Ge2LaNbO6 (R3) / r²SCAN (remark: doubtful) / electron effective mass: 2.97 electron masses
cubic perovskite SnCaO3 (Pm-3m) / HISS / computed band gap: 4.99 eV; vs measured: SnCaO3 (Pnma): optical gap 4.44 eV (at an unstated temperature)
stannite SnCdAg2Se4, +3% biaxial strain parallel to (110) / PET-OMat-S (machine-learned potential) / energy relative to the unstrained cell: 11.01 meV/atom / mean in-plane stress, positive in tension: 1.988 GPa
L12 GaFe3 (Pm-3m) / HISS / computed band gap: 0.00 eV
Al5P2As3 (I-4m2), -1% biaxial strain in the (110) plane / HSE06 / computed band gap: 2.01 eV
tetragonal TiNb2Mg (P4/mmm) / HSE06 / formation energy: 0.14 eV per atom
tetragonal Y5Te (P4/mmm) / WC (remark: doubtful: it includes the strain energy of another functional's geometry) / formation energy: -0.38 eV per atom
tetragonal In2Mg6Eu (P4/mmm) / PBEsol+U / largest spin moment on one atom: 6.757 μB
rhombohedral ordered Mg0.2Cd0.8Te (R3m), +2.25% uniaxial deformation along [1-100] / SG4 / computed smallest direct gap: 0.850 eV
tetragonal ordered AlP0.5As0.5 (P-4m2), under 8 GPa / PBE0-1/3 / computed band gap: 2.88 eV
rhombohedral HfSrF6 (R-3m) / LDA / electron effective mass: 0.59 electron masses
monoclinic Gd2Si2O7 (C2/m), +1.5% biaxial strain parallel to (100) / HSE06 / largest spin moment on one atom: 6.937 μB / energy relative to the unstrained cell: 3.597 meV/atom / mean in-plane stress, positive in tension: 2.854 GPa
trigonal ZrY2N3 (P-3m1), under 16 GPa / MS-B86bl / volume: 12.7 Å³ per atom
AgPb2Br5 (C2/c) / M06-SX / computed band gap: 3.44 eV
triclinic Ga3AlCaO7 (P1), +2% uniaxial deformation along [010] / PBEsol+D3 / computed smallest direct gap: 2.977 eV
MgCd3S2Se2 (R3m) / LDA / computed band gap: 0.71 eV
rhombohedral ZrTlCsBr6 (R3) / LDA / electron effective mass: 1.30 electron masses
Sr2YAgSe4 (P2/m) / r²SCAN (remark: without LO-TO splitting) / highest zone-center phonon: 195 cm⁻¹
Ti3Fe2Zn (P4/mmm) / r2SCAN+rVV10 / volume: 13.4 Å³ per atom
monoclinic Ni3Ti2 (C2/m) / r²SCAN / density: 7.207 g/cm³ / mean distance to the nearest neighbour: 2.466 Å / lattice constant a: 8.185 Å / lattice constant b: 3.581 Å / lattice constant c: 5.841 Å / β of the conventional cell: 133.0 °
ZrVNb2N4 (Pmm2) / PBEsol / phonon-limited resistivity at 300 K: 43.5 μΩ cm
MnCu4In (F-43m), +2% uniaxial strain along [110] / PBEsol / density of states within about 0.2 eV of the Fermi level: 0.307 states/eV per atom / spin polarisation near the Fermi level: 40.17 % / largest spin moment on one atom: 3.949 μB / energy relative to the unstrained cell: 2.168 meV/atom / uniaxial stress, positive in tension: 2.635 GPa; vs measured: unstrained MnCu4In (P63mc): ordered moment 4.5 μB (for Mn, at 22 K, by neutron diffraction)
cubic RuGe (Pm-3m) / r²SCAN / density: 10.59 g/cm³ / mean distance to the nearest neighbour: 2.606 Å / lattice constant a: 3.009 Å / mean distance from the Ge site to its 8 nearest neighbours: 2.606 Å
tetragonal PbNaSb (P4/nmm) / PBEsol / density of states within about 0.2 eV of the Fermi level: 0.201 states/eV per atom / shear modulus (Hill average): 2.31 GPa / Young's modulus (Hill average): 6.68 GPa / elastic constant C11: 24.39 GPa / elastic constant C12: 19.50 GPa / elastic constant C13: 18.46 GPa